Computed values

formula  space group  method  mean atomic volume [Å3/atom]  experimental value
HfZrTiPd4As4  Pm  r2SCAN  18  -
InAu$_{2}$MgBa  I$\bar{4}$m2  r2SCAN  26  -
AuCa$_{2}$Sr  Pnma  r2SCAN  35  -
PaCs$_{2}$I$_{6}$  Fm$\bar{3}$m  r2SCAN+rVV10  46  -
Rh$_{2}$CaB$_{2}$N  I4/mmm  r2SCAN  12  -
AuIr$_{2}$Ca$_{6}$  Immm  r2SCAN  27  -
Ba2CuZnO2Se2  P3m1  r2SCAN  23  -
Bi$_{3}$AuRh  P2$_{1}$/c  r2SCAN+rVV10  26  -
TaV6Mo2  C2/m  r2SCAN  14  -
cubic Laves phase W$_{2}$Hf  -  r2SCAN  18  volume 18.16 Å³/atom (diffraction)
GaRhTaO6  P42nm  r2SCAN  11  -
SnUS$_{3}$  Pnma  r2SCAN+rVV10  27  -